Simulation summary

According to PBEsol, orthorhombic Cd2SSe (I2_12_12_1, no. 24) (biaxial ε∥ = -2%, (001) plane) has a calculated minimum vertical band gap of 0.695 eV.
According to revPBE, orthorhombic PbCdSSe (Pmm2, no. 25) has a density of states within about 0.2 eV of the Fermi energy of 0.044 states/eV per atom.
According to PET-MAD-S 1.6 (machine-learned potential), a sheet of YZrCl2 (+2.4% biaxial strain in its plane) has an energy difference ΔE with respect to the unstrained lattice of 9.483 meV atom⁻¹ and an average in-plane stress (tensile positive) of 2.167 N/m.
At the PET-OMat-S (machine-learned potential) level, tetragonal zinc orthosilicate (I-42m, no. 121) shows a shear modulus (VRH average) of 36.10 GPa, a Hill-averaged Young's modulus of 96.68 GPa, a C11 of 133.2 GPa, a C12 of 79.63 GPa, a C13 of 87.97 GPa and a C33 of 123.0 GPa.
At the PBE level, monoclinic MgCu5O6 (magnesium copper oxide) (Cm, no. 8) shows a formation enthalpy of -0.78 eV atom⁻¹.
According to PBE, hexagonal silicon(IV) oxide (P6_222, no. 180) (biaxial ε∥ = +0.8%, (10-10) plane) has an electron band mass of 0.52 m₀. In the lab, SiO2 (amorphous) shows an electron mass of 0.5 m_e (film, tunnelling effective mass, thermally grown thin oxide, Fowler-Nordheim tunnelling).
At the rev-vdW-DF2 level, tetragonal InGa2PBi2 (I-4m2, no. 119) (+3% biaxial strain parallel to (001), zero out-of-plane strain) shows a calculated energy band gap of 0.00 eV.
At the PET-OMat-S (machine-learned potential) level, tetragonal intermetallic CoNiZnSn (P4mm, no. 99) (biaxial ε∥ = +2.4%, (001) plane) shows a cell volume per atom of 14.2 Å3/atom.
At the MACE-MPA-0+D3(BJ) (machine-learned potential) level, tetragonal Sc2InN3 (scandium indium nitride) (I4/mmm, no. 139) (uniaxially strained by -0.75% along [110]) shows a cell volume per atom of 11.7 Å3/atom.
At the SCAN level, trigonal dilithium hexafluorozirconate (P-31m, no. 162) shows a cell volume per atom of 10.9 Å3/atom. Experiment gives it a volume of 11.09 Å³/atom (diffraction).
According to LDA, trigonal Ti3Se2Te4 (P3m1, no. 156) (uniaxially strained by +4.5% along [11-20]) has a density of states within about 0.2 eV of the Fermi energy of 0.458 states/eV per atom.
At the PBE+D3(BJ) level, monoclinic Bi6S2Se3Te4 (Cm, no. 8) shows a formation enthalpy of -0.33 eV atom⁻¹.
At the PBEsol level, MnSnTa2O8 (C2/m) (spins alternating (110) planes) shows a max. atomic spin moment ms of 4.409 μ_B and an energy difference ΔE with respect to the ferromagnetically initialised state of -4.93 meV per Mn atom.
According to revPBE+D3(BJ), rocksalt silver monochloride (Fm-3m, no. 225) has a mh* (harmonic average over directions) of 0.687 m₀.
According to LDA, Mg3FeTe4 (P-4m2) (+3.6% biaxial strain in the (110) plane, other dimensions held) has a net magnetization of 0.00 μB per atom.
According to PBEsol, trigonal GeSiC2 (P3m1, no. 156) has a calculated minimum vertical band gap of 3.688 eV.
At the LDA level, Mg3SeTe2 (P3m1) shows a lowest optical-branch frequency at the BZ center (negative for an imaginary mode) of 33.50 cm-1.
According to r²SCAN, eta-Cu2In (P63/mmc) has a crystallographic density Dx of 8.976 g/cm³, an avg. NN distance rNN of 2.583 Å, a cell length a of 4.416 Å, a unit cell dimension c of 5.299 Å and a mean first-shell distance at the Cu site of 2.799 Å. Experimentally, Cu2In (P63/mmc) has a = 4.27, c = 5.24 Å (NiAs type).
According to revPBE, trigonal Hf2Zr3NbN6 (hafnium zirconium niobium nitride) (P3m1, no. 156) (+1.2% [1-100]/[0001] shear strain) has a density of states within about 0.4 eV of the Fermi energy of 0.281 states/eV per atom.
According to PBE+D3(BJ), trigonal Sn3Se2Te4 (P3m1, no. 156) has a density of states within about 0.2 eV of the Fermi energy of 0.534 states/eV per atom.
At the HSE06@PBE level, orthorhombic SnGeO4 (Cmmm, no. 65) (+3.6% [001]/[010] shear strain) shows a calculated minimum vertical band gap of 2.756 eV.
At the PBE level, Ta2O5 (Pmmn) shows an energy relative to the Pmm2 phase of -43.33 meV atom⁻¹.
At the LDA level, cinnabar-type mercury(II) telluride shows a cell volume per atom of 28.6 Å3/atom. Experiment gives HgTe (F-43m) a volume of 33.85 Å³/atom (diffraction).
At the PBEsol level, MoP2 (C2/m) (+1% uniaxial strain along [010]) shows a cell length a of 8.436 Å, a length of lattice vector b of 3.158 Å, a unit cell dimension c of 7.434 Å, a crystallographic density Dx of 6.068 g/cm³, an avg. NN distance rNN of 2.383 Å and a minimum first-shell distance around P of 2.199 Å. Measurements on MoP2 (C2/m) find c = 7.472 Å (X-ray diffraction, on the paper's own axes).
According to PBE+D3(BJ), Al2B4N5Sb (Amm2) has a crystallographic density Dx of 3.029 g/cm³, an avg. NN distance rNN of 1.524 Å, a cell length a of 6.202 Å, a length of lattice vector b of 8.123 Å, a unit cell dimension c of 6.290 Å and an avg. NN distance at the Sb site (3 neighbors) of 2.444 Å.
According to PW91, cubic CuNi2O4 (copper nickel oxide) (Fd-3m, no. 227) (remark: doubtful) has a density of states within about 0.4 eV of the Fermi energy of 0.552 states/eV per atom.
According to PBE+D3(BJ), VWN2Se2 (P4/mmm) (-1.5% biaxial strain in the (001) plane) (remark: doubtful: the average over energy may be far from the value at the Fermi level itself, and can even change the other way) has a density of states within about 0.2 eV of the Fermi energy of 0.657 states/eV per atom and a spin polarization around the Fermi energy of 19.72 %.
According to LDA, an isolated sheet of W2SSe3 has a calculated energy band gap of 1.71 eV.
At the HSE06 level, hexagonal Y2OTe2 (P-6m2, no. 187) shows a calculated energy band gap of 1.21 eV.
At the PBEsol level, tetragonal InHF2 (P4/mmm, no. 123) (remark: without LO-TO splitting) shows a highest Γ-point phonon frequency of 1813 cm-1.
According to PBE, MgZn5O6 (P31m) (-1% biaxial strain in the (10-10) plane) has a unit cell dimension c of 5.224 Å, a crystallographic density Dx of 5.074 g/cm³, an avg. NN distance rNN of 1.989 Å, a minimum first-shell distance around O of 1.979 Å, a maximum first-shell O–neighbour separation r_max of 2.008 Å and an out-of-plane strain ε⊥ for the (10-10) orientation of 1.083 %.
At the PBE level, orthorhombic intermetallic Mn2FeCo (Pmmm, no. 47) (biaxial ε∥ = +1%, (001) plane) shows a net magnetization of 1.65 μB per atom.